Computed values

| compound | space group | case | functional | remark | calculated E_gap [eV] | measured |
|---|---|---|---|---|---|---|
| sodium thorium arsenide (Na2ThAs2) | P-3m1, #164 | - | EV93 | - | 1.52 | - |
| MgHg3S4 | P-43m | - | HSE06 | - | 1.36 | - |
| HgCdZn2S3Se | Amm2, #38 | - | r²SCAN | - | 0.98 | - |
| intermetallic Ca3MgAg2 | P4/mmm, #123 | - | HISS | - | 0.00 | - |
| tetragonal strontium titanium trioxide | I4/mcm, #140 | - | HSE06 | - | 3.37 | band gap 3.26 eV (perovskite, single crystal, 3 K, optical absorption) |
| Sn4Se3Te | R-3m | -0.75% biaxial strain in the (0001) plane | HSE06 | - | 0.00 | - |
| BaNbP2O8 | C2/m | +0.75% uniaxial strain along [100] | LDA | doubtful: a missing or small moment may come from starting with too little spin, or none | 0.00 | - |
| InAl2GaAs2Sb2 | Pm | - | QSGW | - | 1.13 | - |
| HgSb2S2Cl2 | C2/m, #12 | - | DD-r2SCANH | - | 1.87 | - |
| intermetallic HfPt2Au | P4/mmm, #123 | - | LDA | - | 0.00 | - |
| intermetallic TiAu3 | P4/mmm, #123 | - | HSE06 | - | 0.00 | - |
| SiN2 | Pa-3 | -1% uniaxial strain along [111] | r²SCAN | - | 5.77 | - |
| Hg2GeTe4 | I-4, #82 | - | r²SCAN | - | 0.46 | band gap 0.4 eV (polycrystal, Goldsmid-Sharp estimate from the measured Seebeck maximum) |
| B5N3P2 | Cm, #8 | - | HSE06 | doubtful | 0.43 | - |
| BaLa2Fe | R3m | - | HSE06 | - | 0.00 | - |
| HgAcO6I | P312, #149 | +2% (10-10) biaxial strain | HSE06 | - | 3.01 | - |